{"compound": "LaZrPN4", "space_group": "P21/m, no. 11", "method": "r²SCAN", "magnetization M [μ_B/atom]": 0.00}
{"compound": "Cu3MnO6", "space_group": "P-3m1, no. 164", "method": "r2SCAN+U", "maximum magnetic moment on an individual atom [μ_B]": 2.78, "saturation magnetisation μ_0M_s [T]": 0.40, "abs(P(E_F)) [%]": 98, "energy gain of the FM state over the most stable alternative spin configuration [meV per magnetic atom]": 22}
{"compound": "U2RhC2", "space_group": "I4/mmm, no. 139", "method": "the Hubbard-I limit (on PBEsol, with multiplets scaled as the lanthanides' are)", "valence state of the f-block ion (Hubbard-I limit)": 4, "energy cost of promoting an electron from the occupied bands into the f states within Hubbard-I [eV]": 1.5}
{"compound": "CsNbCl3", "space_group": "Fd-3m", "method": "r2SCAN+rVV10", "largest altermagnetic band splitting [eV]": 0.35, "average AM spin splitting [eV]": 0.047, "altermagnetic (AM) stabilisation energy ΔE = min(E_non-AM) − min(E_AM) [meV per magnetic atom]": 2.4}
{"compound": "NaMnInS3", "space_group": "P63mc, no. 186", "method": "r2SCAN, by a search for non-collinear orders", "net magnetic moment (non-collinear calculation) [μB per formula unit]": 0.00}
{"compound": "Na5NiS4", "space_group": "I-42m, no. 121", "method": "HSE06", "calculated minimum direct energy gap [eV]": 1.80}
{"compound": "Cs2PtAs4", "space_group": "P42/mmc, no. 131", "method": "r²SCAN", "volume [Å³/atom]": 34.7}
{"compound": "LaThO2N", "space_group": "P3m1, no. 156", "method": "r²SCAN", "E_form [eV atom⁻¹]": -3.10}
{"compound": "Rb3NaCr2O8", "space_group": "P-3m1, no. 164", "system": "spin-paired calculation", "method": "r²SCAN", "volume [Å³/atom]": 17.0}
{"compound": "lithium tetrahydroborate", "space_group": "Cc, no. 9", "method": "r²SCAN", "density ρ [g/cm3]": 0.73, "ΔE vs. competing phases [meV per atom]": 9, "cohesive energy of the solid [eV atom⁻¹]": 3.22, "experiment": "LiBH4 (orthorhombic, Pnma): density = 0.66 g/cm³"}
{"compound": "LiVO2", "space_group": "P-1, no. 2", "method": "r2SCAN+U", "maximum magnetic moment on an individual atom [μ_B]": 1.48, "saturation magnetisation μ_0M_s [T]": 0.00, "energy gain of the FM state over the most stable alternative spin configuration [meV per magnetic atom]": -59}
{"compound": "C7N", "space_group": "R-3m, no. 166", "method": "r²SCAN", "volume [Å³/atom]": 8.9}
{"compound": "NiPtCl6", "space_group": "R3, no. 146", "method": "r2SCAN+rVV10", "shear modulus μ [GPa]": 13, "E [GPa]": 34}
{"compound": "CsNa3Th2F12", "space_group": "P-1, no. 2", "method": "r²SCAN", "calculated bandgap [eV]": 7.37}
{"compound": "CsCuZrS3", "space_group": "Cmcm, no. 63", "method": "r²SCAN", "magnetization M [μ_B/atom]": 0.00}
{"compound": "CaNi(CN)2", "space_group": "R-3m, no. 166", "method": "r²SCAN", "density ρ [g/cm3]": 2.58, "ΔE vs. competing phases [meV per atom]": 410, "cohesive energy of the solid [eV atom⁻¹]": 5.53, "DOS at E_F [per eV per atom]": 0.08}
{"compound": "sodium cyanamide", "space_group": "C2/m, no. 12", "method": "PBE", "volume [Å³/atom]": 13.4}
{"compound": "Cs2CuMnS4", "space_group": "Fddd, no. 70", "method": "PBE", "maximum magnetic moment on an individual atom [μ_B]": 1.71, "saturation magnetisation μ_0M_s [T]": 0.00, "energy gain of the FM state over the most stable alternative spin configuration [meV per magnetic atom]": -12}
{"compound": "CuScTi2S6", "space_group": "R-3, no. 148", "method": "HSE06", "calculated bandgap [eV]": 1.06}
{"compound": "Ni2Se", "space_group": "R-3m, no. 166", "method": "r2SCAN+rVV10", "magnetization M [μ_B/atom]": 0.00}
{"compound": "Be4BAs", "space_group": "I41/amd, no. 141", "method": "r²SCAN", "density ρ [g/cm3]": 3.29, "ΔE vs. competing phases [meV per atom]": 69, "cohesive energy of the solid [eV atom⁻¹]": 4.07, "DOS at E_F [per eV per atom]": 0.03}
{"compound": "LaO(OH)", "space_group": "P21/m", "method": "r²SCAN", "E_form [eV atom⁻¹]": -2.78}
{"compound": "SrOs2O7", "space_group": "I4/mmm, no. 139", "method": "r²SCAN", "density ρ [g/cm3]": 7.92, "ΔE vs. competing phases [meV per atom]": 155, "cohesive energy of the solid [eV atom⁻¹]": 5.22, "DOS at E_F [per eV per atom]": 0.34}
{"compound": "BaBi2Ta2O9", "space_group": "I4/mmm", "method": "r²SCAN", "volume [Å³/atom]": 13.7, "experiment": "volume = 14.09 Å³/atom (diffraction)"}